1. SnZnGe₂O₇ (C2): HSE06@PBE calculated band gap 4.08 eV
2. InCrO₃ (indium chromium oxide) (R3c), biaxially strained by +2% in the (101̄0) plane: PBEsol largest spin moment on one atom 2.715 μB [expt.: InCrO3 (Pnma): ordered moment = 2.5 μB (for Cr, at 1.5 K, by neutron diffraction, on a polycrystal)]
3. GaBAsSb (P3m1): PET-MAD-S 1.6 (machine-learned potential) (remark: doubtful: it relaxed to a cell whose proportions differ from the given one's by over 8%) formation energy 0.23 eV per atom
4. Nb₂CGa MAX phase (P6₃/mmc): MACE-MPA-0 (machine-learned potential) volume 14.8 Å³ per atom
5. zircon (ZrSiO₄), biaxially strained by +0.5% in the (100) plane: rigid-ion Morse (force field) energy relative to the unstrained cell 0.955 meV/atom, mean in-plane stress, positive in tension 2.769 GPa
6. Ni₂In₃ intermetallic (P3̄m1), biaxially strained by +2% in the (0001) plane: LDA (remark: doubtful) energy relative to the unstrained cell 9.488 meV/atom
7. high quartz (SiO₂), uniaxially strained by +1.5% along [11̄00]: BKS (force field) volume 13.9 Å³ per atom [expt.: unstrained SiO2 (P6222): volume = 13.23 Å³/atom (diffraction)]
8. C₃Si₇ (R3m): PET-MAD-S 1.6 (machine-learned potential) lowest optical phonon at the zone centre (negative if imaginary) 99.66 cm⁻¹
9. 2H-GaP, biaxially strained by -1.5% in the (0001) plane: RPBE hole mass (harmonic mean over directions) 0.257 m_e [expt.: unstrained GaP (F-43m): hole mass = 0.67 m_e (300 K)]
10. DyTaO₄ (dysprosium tantalum oxide) (P2/c), biaxially strained by +1% in the (010) plane: PBEsol volume 12.3 Å³ per atom [expt.: unstrained DyTaO4 (P2/c): volume = 12.36 Å³/atom (diffraction)]
11. TiCrS₃ (titanium chromium sulfide) (R3c): LDA (remark: doubtful: it includes the strain energy of another functional's geometry) formation energy -1.13 eV per atom
12. In₆Se₇ (indium selenide) (P2₁/m), biaxially strained by +1.6% in the (001) plane: r²SCANh (remark: doubtful) calculated band gap 0.77 eV [expt.: unstrained In6Se7 (P21/m): band gap = 0.77 eV (20 K, microtransmittance)]
13. FeNi₂ intermetallic (Cmmm): AM05 volume 10.6 Å³ per atom
14. V₂SSe₃ (P3̄m1): PBE+D3(BJ) volume 18.5 Å³ per atom
15. Ag₂InSn intermetallic (P6̄m2), uniaxially strained by +0.75% along [0001]: PBEsol density of states within about 0.2 eV of the Fermi level 0.390 states/eV per atom
16. matlockite-type BaFBr (P4/nmm), uniaxially strained by -1.2% along [110]: PET-OMat-S (machine-learned potential) volume 26.4 Å³ per atom [expt.: unstrained BaFBr (P4/nmm): volume = 25.20 Å³/atom (diffraction)]
17. CrTaO₄ (chromium tantalum oxide) (Cmmm): PBEsol largest spin moment on one atom 2.661 μB
18. δ-TiH₂, at p = 6 GPa: PET-OMat-S (machine-learned potential) volume 6.9 Å³ per atom [expt.: TiH2 (Fm-3m) at ambient pressure: volume = 7.25 Å³/atom (diffraction)]
19. Mg₃CdZn₂Te₆ (magnesium cadmium zinc telluride) (P3m1): r²SCAN mean electron effective mass 0.15 electron masses
20. W2AlN (P63/mmc), -3% biaxial strain in the (11-20) plane, other dimensions held: PET-OMat-S (machine-learned potential) energy relative to the unstrained cell 43.33 meV/atom, mean in-plane stress, positive in tension -19.44 GPa
21. cubic CaZrO3 (Pm-3m): PET-OMAD-S (machine-learned potential) (remark: without LO-TO splitting) highest zone-center phonon frequency 598 cm⁻¹
22. Sc₂InAlN₄ (scandium indium aluminum nitride) (Pmmm): AM05 mean electron effective mass 0.27 electron masses
23. wurtzite ZnSe, biaxially strained by +2.4% in the (101̄0) plane: Stillinger-Weber (force field) volume 23.4 Å³ per atom [expt.: unstrained ZnSe (P63mc): volume = 22.39 Å³/atom (diffraction)]
24. SnAu₃ intermetallic (I4/mmm): PET-OMat-S (machine-learned potential) elastic constant C11 105.3 GPa, elastic constant C12 86.35 GPa, elastic constant C13 87.20 GPa, elastic constant C33 121.2 GPa, elastic constant C44 6.61 GPa
25. NaMnVF₆ (sodium manganese vanadium fluoride) (P4₂nm), under biaxial strain of +1% in the (001) plane, other dimensions fixed: LAK largest spin moment on one atom 4.606 μB
26. perovskite RbMnF3 (Pm-3m), -4.5% biaxial strain in the (001) plane, other dimensions held: PBEsol mean distance to the nearest neighbour 2.203 Å, shortest distance from Mn to its first shell of neighbours 2.017 Å, longest distance from Mn to its first shell of neighbours 2.112 Å
27. LiNbO3-type TaLiO₃, starting from the monoclinic Cc structure: r²SCAN (remark: doubtful: it includes the strain energy of another functional's geometry) energy relative to the C2/c structure -67.13 meV/atom
28. GaSbO₄ (P3₁21): HSE06@PBE calculated smallest direct gap 3.854 eV
29. LiBiBr₄ (lithium bismuth bromide), two-dimensional structure, -0.5% in-plane biaxial strain: PBE hole mass (harmonic mean over directions) 1.205 m_e, energy relative to the unstrained cell 0.200 meV/atom, mean in-plane stress, positive in tension -0.116 N/m
30. AgYS₂ (silver yttrium sulfide) (R3̄m), using the NaYS₂ cell parameters: HSE06@PBE calculated band gap 3.00 eV
31. CSi3 (C2/m): PBEsol volume 14.6 Å³ per atom
32. Pb₅C₄Ge (R3m): MACE-MPA-0 (machine-learned potential) (remark: doubtful: it includes the strain energy of another functional's geometry) formation energy 1.24 eV per atom